At the spin-polarised G₀W₀@r2SCAN (with r2SCAN+U's spin-orbit coupling added) level, rhombohedral RhCrF₆ (space group R-3, #148) (start: r²SCAN) shows a G0W0 quasiparticle band gap including spin-orbit coupling (r2SCAN starting point) of 3.88 eV, a conduction band edge spin splitting (r2SCAN+G0W0 with SOC) of 0.20 eV and a position of the lowest empty d state relative to the CBM from r²SCAN-based G₀W₀ with spin-orbit coupling of 0.00 eV. According to r²SCAN, rhombohedral InYN₂ (space group R-3m, #166) has a V/N of 13.6 Å³ per atom. According to r²SCAN, the (100) surface of monoclinic GeO₂ (space group P2/m, #10) has an E_surf of 0.99 J m⁻². Experimentally, WN (P-6m2) has a volume of 10.23 Å³/atom (diffraction). According to r²SCAN, NbO-type WN has a V/N of 11.5 Å³ per atom.